{"compound": "monoclinic NiCo2Fe", "space_group": "C2/m, No. 12", "system": "uniaxial [010] strain of +1.5%", "method": "EAM (force field)", "V/N [Å3/atom]": 11.2}
{"compound": "trigonal ordered Cd0.5Zn0.5O", "space_group": "P3m1, No. 156", "method": "DFT (r2SCAN)", "V/N [Å3/atom]": 13.9}
{"compound": "rhombohedral C3Si2", "space_group": "R3m, No. 160", "system": "(11-20)-plane biaxial strain: -1%", "method": "GFN1-xTB (tight binding)", "V/N [Å3/atom]": 10.1}
{"compound": "tetragonal MnO2", "space_group": "I41/amd, No. 141", "method": "DFT (PBEsol)", "remark": "not the ground state", "V/N [Å3/atom]": 10.2, "lab value": "MnO2 (P42/mnm): volume 9.21 Å³/atom (diffraction)"}
{"compound": "monoclinic AlSc5N6", "space_group": "P2/m, No. 10", "system": "uniaxial [001] strain of -3%", "method": "DFT (PBEsol)", "V/N [Å3/atom]": 10.6}
{"compound": "tetragonal Cd4PbS5", "space_group": "I4/mmm, No. 139", "method": "DFT-LDA", "V/N [Å3/atom]": 20.5}
{"compound": "ZnGaPS", "space_group": "R3m", "system": "-0.5% biaxial strain in the (0001) plane", "method": "DFT (PBEsol)", "V/N [Å3/atom]": 19.6}
{"compound": "cubic TiLaO3", "space_group": "Pm-3m, No. 221", "method": "MACE-MPA-0 (machine-learned potential)", "V/N [Å3/atom]": 12.4, "lab value": "volume 12.05 Å³/atom (diffraction)"}
{"compound": "trigonal Sn6CuAu5", "space_group": "P-3m1, No. 164", "method": "DFT (PBEsol)", "V/N [Å3/atom]": 21.8}
{"compound": "tetragonal B2AsSb", "space_group": "P-4m2, No. 115", "system": "(001)-plane biaxial strain: +2%", "method": "DFT (r2SCAN)", "V/N [Å3/atom]": 16.3}
{"compound": "Cd2Zn2S3Se", "space_group": "P3m1", "method": "Stillinger-Weber (force field)", "V/N [Å3/atom]": 22.9}
{"compound": "monoclinic Al2InBN4", "space_group": "Cm, No. 8", "method": "PET-MAD-S 1.6+D3(BJ) (machine-learned potential)", "V/N [Å3/atom]": 10.1}
{"compound": "tetragonal CuAuY2Sb4", "space_group": "P-4m2, No. 115", "system": "(001)-plane biaxial strain: +1%", "method": "PET-MAD-S 1.6 (machine-learned potential)", "V/N [Å3/atom]": 23.7}
{"compound": "trigonal Sn4Cu2AuCo", "space_group": "P3m1, No. 156", "method": "DFT (r2SCAN)", "V/N [Å3/atom]": 19.0}
{"compound": "tetragonal ordered YSc0.5In0.5N2", "space_group": "I-4m2, No. 119", "method": "DFT (PBE)", "V/N [Å3/atom]": 13.6}
{"compound": "InGa3Se3S", "space_group": "P3m1", "method": "PBE+D3(BJ)", "V/N [Å3/atom]": 25.0}
{"compound": "trigonal ZrSiC2", "space_group": "P3m1, No. 156", "method": "DFT (PBEsol)", "V/N [Å3/atom]": 13.1}
{"compound": "tetragonal YSc2N3", "space_group": "I4/mmm, No. 139", "method": "PET-MAD-S 1.6 (machine-learned potential)", "V/N [Å3/atom]": 12.5}
{"compound": "cubic HgSr", "space_group": "Pm-3m, No. 221", "method": "DFT-LDA", "V/N [Å3/atom]": 28.6, "lab value": "volume 30.93 Å³/atom (diffraction)"}
{"compound": "trigonal ordered Si0.5Ge0.5", "space_group": "P3m1, No. 156", "method": "PET-OMAD-S (machine-learned potential)", "V/N [Å3/atom]": 21.3}
{"compound": "trigonal Pt3Se4Te2", "space_group": "P-3m1, No. 164", "method": "PBE+D3(BJ)", "V/N [Å3/atom]": 21.2}
{"compound": "CoNiO2", "space_group": "P2/m", "system": "+2.4% biaxial strain in the (100) plane", "method": "rigid-ion Morse (force field)", "V/N [Å3/atom]": 9.7}
{"compound": "tetragonal ordered Zr0.75Ti0.25O2", "space_group": "I-42m, No. 121", "system": "(001)-plane biaxial strain: -1.5%", "method": "rigid-ion Morse (force field)", "V/N [Å3/atom]": 10.9}
{"compound": "TaNbC2", "space_group": "P4/mmm", "method": "revPBE", "V/N [Å3/atom]": 11.3}